First-principles data

| Crystal | Symmetry | System | Functional | Cell volume per atom [Å^3/atom] | measured |
|---|---|---|---|---|---|
| NiCo2S4 | Fd-3m | - | PBEsol | 13.9 | - |
| NaLaIrO₄ | I4mm, tetragonal | - | SevenNet-l3i5 (machine-learned potential) | 13.7 | - |
| SnGeSb₄Te₈ | Cm, monoclinic | - | PBE | 34.6 | - |
| Ru (ruthenium) | - | - | SevenNet-l3i5 (machine-learned potential) | 13.9 | volume 13.55 Å³/atom (diffraction) |
| Ni₂AgSn | Fm3̄m, cubic | biaxially strained by +3.6% in the (110) plane | PBEsol | 14.6 | - |
| ScTaO₄ (scandium tantalate) | Cmmm, orthorhombic | - | SevenNet-l3i5 (machine-learned potential) | 12.2 | - |
| Co3NiSi8 | C2/m | - | PET-MAD-S 1.6 (machine-learned potential) | 12.5 | - |
| Al2B2N3P | Cm | - | LDA | 10.5 | - |
| PtTl₄ | Im3̄m, cubic | external pressure of 2 GPa | r2SCAN | 27.9 | - |
| D022 VPd3 | I4/mmm | - | PET-OMat-S (machine-learned potential) | 14.6 | volume 14.34 Å³/atom (diffraction) |
| AlB₂N₂P | Cm, monoclinic | - | PBE+D3(BJ) | 11.2 | - |
| HfTa₂NbO₈ | Imm2, orthorhombic | - | r2SCAN | 12.0 | - |